First-principles data

1. monoclinic ordered Au4AgIn0.5Ga0.5 [C2/m], ordered, space group C2/m: HISS DOS within ~0.4 eV of EF 0.235 states/eV per atom
2. AuSbAs [P213], at 1 GPa: N12 reflectivity at 589 nm 64.87 %, RI at 589 nm 3.434, Im(ñ) at 589 nm 4.409, RI at 193 nm 1.101, Im(ñ) at 193 nm 2.039
3. rhombohedral Fe3C [R-3c]: PBEsol magnetic moment 1.3 Bohr magnetons per atom; vs experimental value: Fe3C (cementite, Pnma): saturation moment per atom 1.2 μB (291 K, average per Fe atom at 18 C)
4. tetragonal Ag8Ge [I4/mmm]: HSE12 DOS within ~0.2 eV of EF 0.193 states/eV per atom
5. orthorhombic Ti3Pd2PtGe2Si [Amm2]: PET-OMat-S (machine-learned potential) volume per atom 16 A^3/atom
6. Na2ZnSnSe4 [I-42m]: PBEsol compression modulus 29 GPa
7. rhombohedral Lu3O [R-3c]: PBEsol ΔEf -1.4 eV/atom
8. tetragonal Ta3B2 [P4/mbm], [100] axis strained uniaxially by +1.5%: HSE06 theoretical Eg 0.0 eV
9. tetragonal ordered Sn0.5Si6.5Pb [P-42m], -2.4% equibiaxial strain in (001): r2SCAN εzz (z normal to the (001) plane) 1.861 %
10. cubic V7Ag [Im-3m]: HSE06 theoretical Eg 0.0 eV
11. CaCu3O4 [Pm-3n]: LAK reflectivity at 589 nm 23.19 %, RI at 589 nm 1.880, Im(ñ) at 589 nm 1.223, RI at 193 nm 1.409, Im(ñ) at 193 nm 1.114
12. rhombohedral CaS2C2O6F6 [R-3], -2.4% equibiaxial strain in (0001): PET-OMat-S+D3(BJ) (machine-learned potential) volume per atom 15 A^3/atom
13. monoclinic NiPd7B4 [Cm], [001] axis strained uniaxially by -1.6%: r2SCAN DOS within ~0.4 eV of EF 0.275 states/eV per atom, strain-induced change in total energy 2.069 meV/atom, uniaxial normal stress (compression negative) -3.450 GPa
14. cubic LiNbRhIn [F-43m]: HSE06 volumetric mass density 8.499 g/cm^3, mean NN distance 2.721 Å, unit-cell parameter a 6.284 Å, mean bond length between the In site and its 8 nearest neighbours 2.721 Å
15. tetragonal SrTiO3 [I4/mcm], -1% biaxial strain in the (001) plane: MACE-MPA-0 (machine-learned potential) strain-induced change in total energy 2.351 meV/atom, average in-plane stress (tensile positive) -3.101 GPa
16. orthorhombic LaMnRuP2 [F222]: PBEsol unit-cell parameter a 5.647 Å, cell length b 10.11 Å, c 16.94 Å, volumetric mass density 7.351 g/cm^3, mean NN distance 2.415 Å
17. orthorhombic CO2 [Pbcn], pressure: 4.5 GPa: PBEsol+D3(BJ) (remark: doubtful) harmonic mean of the directional hole effective masses 2.312 m_e
18. triclinic C6H16Al2Cl4N2 [P-1]: HSE06+D3 theoretical Eg 7.0 eV
19. 9R Li [R-3m]: PBEsol volumetric mass density 0.575 g/cm^3, mean NN distance 3.042 Å, unit-cell parameter a 3.057 Å, c 22.30 Å, minimum Li–neighbor distance d_min 3.042 Å; vs experimental value: a = 3.101, c = 22.765 Å (9-layer polytype, polycrystal, 20 K, neutron powder diffraction by Berliner et al.); Li (bcc, Im-3m): density 0.53 g/cm³ (293 K)
20. orthorhombic AgRhGeS4 [Imma]: LDA theoretical direct gap Eg,dir 0.797 eV
21. hexagonal Hg2NCl [P6_3/mmc]: GLLB-SC me* 0.35 m_e
22. tetragonal Hf2GeSi2 [P4/mbm]: PET-OMat-S (machine-learned potential) (remark: without LO-TO splitting) top zone-centre optical mode 425 cm⁻¹
23. hexagonal Sc3RhPd2Ga3 [P-62m]: PET-OMAD-S (machine-learned potential) elastic stiffness coefficient c44 61.07 GPa, νH 0.330, polycrystalline longitudinal sound velocity 4.816 km/s, isotropic aggregate VS 2.428 km/s, elastic Debye temperature θD 318.1 K
24. tetragonal Mn2Hf2CSi2 [I4/mmm], ferromagnetically ordered: HSE06 magnetic moment 0.5 Bohr magnetons per atom